Q: What does r²SCAN+rVV10 give for monoclinic V₃KO₈ (Pc)?
A: The magnetization M is 0.00 μB per atom.

Task: estimate the PBEsol ΔSCF, scaled to measurement result for monoclinic Ba₄SrH₄(CN₂)₃ (C2/m).
Answer: estimated lowest 4f→5d absorption energy of Ce³⁺ 3.11 eV

Task: estimate the r2SCAN meta-GGA result for trigonal Mg₂SrBa₅Si₄O₁₆ (11-21) (P3m1) (remark: perhaps lowered by a distortion).
Answer: γ_surf 1.15 J m⁻²

Task: estimate the r2SCAN meta-GGA result for Cd7Te6S (R3m).
Answer: E_f -0.58 eV per atom

Q: What does r2SCAN meta-GGA give for Co3Au2HgSn2 (Fmmm)?
A: The E_f is 0.13 eV per atom.

Q: What does HSE06 hybrid DFT give for monoclinic HgCu₂SiTeS₃ (Cm)?
A: The average volume per atom is 21.6 Å³ per atom.

Q: What does DFT-LDA give for rhombohedral Al₄NiErGe₂ (R-3m)?
A: The shear modulus G is 63 GPa and the Young modulus is 157 GPa.

Task: estimate the r²SCAN+rVV10 result for orthorhombic CdO₂ (Pnnm).
Answer: magnetization M 0.00 μB per atom